{"compound": "HfO2", "space_group": "Pmn2_1", "method": "HSE06", "volume per atom [Å³/atom]": 11.1, "lab value": "HfO2 (P21/c): volume = 11.53 Å³/atom (diffraction)"}
{"compound": "CO2", "space_group": "R-3c", "system": "at 3 GPa", "method": "PET-OMAD-S+D3(BJ) (machine-learned potential)", "volume per atom [Å³/atom]": 11.7, "lab value": "CO2 (Pa-3) at ambient pressure: volume = 14.82 Å³/atom (150 K, diffraction)"}
{"compound": "Co3Hf2Si", "space_group": "P6_3/mmc", "method": "PBEsol", "volume per atom [Å³/atom]": 13.2}
{"compound": "Sb2SnTe4", "space_group": "R-3m", "system": "at 6 GPa", "method": "r2SCAN+rVV10", "volume per atom [Å³/atom]": 29.0, "lab value": "Sb2SnTe4 (R-3m) at ambient pressure: volume = 31.94 Å³/atom (diffraction)"}